DFT results

Q: What does DFT-HSE06 give for Sb substituting for Bi in SrBiO2Br in P21/m (1 in 6)?
A: The calculated widest gap near the Fermi level is 4.372 eV and the calculated gap between filled and empty levels is 4.372 eV.

Q: What does DFT-PBEsol give for a Lu dopant on a Gd site in GdVO4 in I4_1/amd (1 in 6)?
A: The calculated widest gap near the Fermi level is 2.916 eV and the calculated gap between filled and empty levels is 2.916 eV.

Q: What does WC give for a W dopant on a Cu site in chalcopyrite CuBSe2 (1 in 8)?
A: The calculated widest gap near the Fermi level is 0.373 eV and the calculated gap between filled and empty levels is 0.000 eV.

Task: estimate the DFT-HSE06 result for a neutral In-on-Ta antisite in BaInTaO5 in C2/c (32-atom cell).
Answer: calculated widest gap near the Fermi level 2.161 eV, calculated gap between filled and empty levels 1.652 eV, net spin moment of the cell 2 μB and largest spin moment on one atom 0.730 μB

Q: What does DFT-HSE06 give for an atomically thin sheet of Bi2SSeI2?
A: The calculated widest gap near the Fermi level is 2.245 eV and the calculated gap between filled and empty levels is 2.245 eV.

Task: estimate the DFT-r2SCAN result for Cd2ZnS2Se in Cm.
Answer: calculated widest gap near the Fermi level 1.359 eV and calculated gap between filled and empty levels 1.359 eV

Q: What does DFT-HSE06 give for a neutral vacancy on the Zn sublattice (next to 4 Se) in ordered Cd0.5Zn0.5S0.25Se0.75 in Amm2 (32-atom cell)?
A: The calculated widest gap near the Fermi level is 1.431 eV, the calculated gap between filled and empty levels is 0.000 eV and the largest spin moment on one atom is 0.296 μB.

Q: What does DFT-HSE06 give for a Ni dopant on a Rh site in RhAsS in Pca2_1 (1 in 8) (remark: doubtful)?
A: The calculated widest gap near the Fermi level is 0.543 eV.
Measurements on undoped RhAsS (phase not stated) find a band gap of 1.2 eV.

Q: What does DFT-r2SCAN give for a Cl dopant on a Br site in InSnVBr6 in P312 (1 in 18)?
A: The calculated widest gap near the Fermi level is 1.498 eV and the calculated gap between filled and empty levels is 0.116 eV.

Task: estimate the r²SCAN+D3(BJ)-ATM+SOC result for a neutral Ga vacancy (site 2 of 5) in Ga7AlSb8 in Pmm2 (32-atom cell).
Answer: calculated widest gap near the Fermi level 0.208 eV and calculated gap between filled and empty levels 0.000 eV

Task: estimate the DFT-r2SCAN result for Li2ThAs2 in P-3m1.
Answer: calculated widest gap near the Fermi level 1.415 eV and calculated gap between filled and empty levels 1.415 eV

Task: estimate the DFT-HSE06 result for Ta substituting for Nb in wolframite-type ScNbO4 in P2/c (1 in 4).
Answer: calculated widest gap near the Fermi level 5.197 eV and calculated gap between filled and empty levels 5.197 eV
Experimentally, undoped ScNbO4 (monoclinic wolframite-type, P2/c) has a band gap of 4.8 eV (powder, UV-vis diffuse reflectance).

Q: What does rVV10 give for LuSBr in Pmmn?
A: The calculated widest gap near the Fermi level is 2.655 eV and the calculated gap between filled and empty levels is 2.655 eV.

Task: estimate the DFT-HSE06 result for a Cd dopant on a Ca site in Ca3UO6 in R-3 (1 in 12).
Answer: calculated widest gap near the Fermi level 4.089 eV and calculated gap between filled and empty levels 4.089 eV

Q: What does DD-r²SCANH give for VS2N3Cl2 in P-1?
A: The calculated widest gap near the Fermi level is 2.231 eV and the calculated gap between filled and empty levels is 2.231 eV.

Task: estimate the M08-SO result for a neutral Se-on-Zn antisite (site 3 of 5) in HgZn5Se3Te3 in P3m1 (36-atom cell).
Answer: calculated widest gap near the Fermi level 2.861 eV and calculated gap between filled and empty levels 2.861 eV